Calculated properties

NaCr3Fe2O8 (R-3m) | PBE+U | volume per atom 11 Å³/atom
CsCl-type lithium auride (Pm-3m, cubic) | PBE | volume per atom 15 Å³/atom
Ni3SO6 (R3) | r2SCAN (remark: not the ground state) | volume per atom 9 Å³/atom
CuAg2TeS3Cl (Cm, monoclinic) | PBE | volume per atom 24 Å³/atom
Al7P6As (R3m) | LDA | volume per atom 20 Å³/atom
AlB3N4 (C2/m, monoclinic), (001) in-plane biaxial strain of +0.5% | r²SCAN+rVV10 | volume per atom 9 Å³/atom
AgCu2Sn (F-43m, cubic), 4 GPa | PBEsol | volume per atom 15 Å³/atom
TaZn2 (Fd-3m, cubic) | PBE | volume per atom 15 Å³/atom
Ca3Ga (Fm-3m), at 4 GPa | r2SCAN | volume per atom 27 Å³/atom
HfSiC2 (R3m, rhombohedral) | PET-OMat-S+D3(BJ) (machine-learned potential) | volume per atom 13 Å³/atom
ordered Ga0.5Al0.5As (Pmn21, orthorhombic) | PBEsol | volume per atom 23 Å³/atom
ordered Ga0.75Al0.25N (P-43m, cubic) | RPBE | volume per atom 12 Å³/atom
Na12Au2CuAgO8 (Amm2, orthorhombic) | r2SCAN | volume per atom 18 Å³/atom
3C-silicon carbide (F-43m, cubic) | PET-OMAD-S (machine-learned potential) | volume per atom 10 Å³/atom; vs measured: volume = 10.35 Å³/atom (diffraction)
W3SnSe5Te3 (Pm), -1.5% uniaxial strain along [010] | PBE+D3(BJ) | volume per atom 23 Å³/atom
IrRhCo8 (P3m1, trigonal), (0001) in-plane biaxial strain of -1.5% | PBE | volume per atom 12 Å³/atom
IrCu (P-6m2, hexagonal) | BLYP | volume per atom 14 Å³/atom
In2PAs (P-4m2), +0.8% biaxial strain in the (110) plane | PBEsol | volume per atom 27 Å³/atom
InGaAl2N4 (P-42m, tetragonal), 2.5 GPa | PBE | volume per atom 12 Å³/atom
ZrSSe (P3m1, trigonal) | PBE+D3(BJ) | volume per atom 23 Å³/atom
Mg3Zn2O5 (R-3m) | vdW-DF-cx | volume per atom 10 Å³/atom
HfZrAs3Se (P4mm, tetragonal), (110) in-plane biaxial strain of +1% | PBE | volume per atom 20 Å³/atom
trirutile lithium hexafluorotitanate, (001) in-plane biaxial strain of -1.5% | PET-MAD-S 1.6 (machine-learned potential) | volume per atom 10 Å³/atom; vs measured: unstrained Li2TiF6 (P42/mnm): volume = 10.64 Å³/atom (diffraction)
GaInAsSb (C2/m, monoclinic) | PET-OMAD-S (machine-learned potential) | volume per atom 22 Å³/atom